Simulation summary

Within HSE06, Ag7Al (Fm-3m) is found to have a computed bandgap of 0.00 eV.
SiTe (Cmc21) (ε_biax = -3% in the (010) plane) was studied in r2SCAN+D3(BJ) (remark: without LO-TO splitting), where its highest Γ-point phonon frequency equals 532 cm^-1.
Within HSE06, cubic CdO2 (Pa-3) is found to have a computed minimum direct energy gap of 3.200 eV.
CuAlO2 (Pna21) was studied in optB88-vdW (remark: doubtful: it includes the strain energy of another functional's geometry), where its formation energy per atom equals -2.18 eV atom⁻¹.
Within LDA, ZnIn4N4S (R3m) (ε_biax = +2% in the (0001) plane, all other strains zero) is found to have a computed bandgap of 0.00 eV.
CdZn3SSe3 (P3m1) was studied in PBEsol (remark: without LO-TO splitting), where its highest Γ-point phonon frequency equals 312 cm^-1.
Within TASK, the lead oxide PbO (Imm2) (ε_biax = -0.8% in the (001) plane) is found to have a computed bandgap of 2.43 eV. In the lab, unstrained PbO (tetragonal alpha-PbO, P4/nmm) shows a band gap of 1.9 eV (optical measurement).
Within mBEEF, Mg4TeSe3 (Pm-3m) (ε_biax = -1% in the (111) plane) is found to have an atomic volume of 21.5 Å^3/atom.